First-principles data

Task: estimate the DFT-PBEsol result for LaCu2P2 (space group I4/mmm).
Answer: computed bandgap 0.00 eV

Q: What does hybrid DFT (HSE06) give for ordered Rb<sub>0.2</sub>K<sub>0.8</sub>F (space group C2/m)?
A: The computed bandgap is 7.97 eV.

Task: estimate the DFT-PBEsol result for HgGa<sub>2</sub>Se<sub>2</sub> (space group R-3m).
Answer: computed bandgap 1.00 eV

Task: estimate the DD-r2SCANH result for BeZn<sub>4</sub>Se<sub>5</sub> (space group I-4).
Answer: computed bandgap 3.33 eV

Task: estimate the DD-RSH-CAM result for Sr<sub>2</sub>CaPbTe<sub>4</sub> (space group P2/m).
Answer: computed bandgap 2.84 eV

Task: estimate the hybrid DFT (HSE06) result for Ag3Al (space group Pm-3m) (on the lattice of Ag3In).
Answer: computed bandgap 0.00 eV

Q: What does hybrid DFT (HSE06) give for NiSiGe (space group F-43m)?
A: The computed bandgap is 0.00 eV.

Task: estimate the DFT (r2SCAN) result for Ta<sub>2</sub>V<sub>2</sub>CN (space group P3m1) (cell parameters taken from Ta<sub>2</sub>Nb<sub>2</sub>CN).
Answer: computed bandgap 0.00 eV

Q: What does HISS give for Ag2CdSiSe4 (space group I-42m)?
A: The computed bandgap is 1.78 eV.

Task: estimate the hybrid DFT (HSE06) result for TaRu5 (space group P4/mmm) (on the lattice of TaCu5).
Answer: computed bandgap 0.00 eV

Q: What does hybrid DFT (HSE06) give for Ta<sub>3</sub>Rh (space group Fm-3m)?
A: The computed bandgap is 0.00 eV.
In the lab, Ta3Rh (A15, Pm-3n) shows a band gap of 0 eV (a metal, no gap).

Q: What does hybrid DFT (HSE06) give for MnGa<sub>4</sub> (space group Im-3m) (under biaxial strain of +2% in the (111) plane, other dimensions fixed)?
A: The computed bandgap is 0.00 eV.
In the lab, unstrained MnGa4 (Im-3m) shows a band gap of 0 eV (a metal, no gap).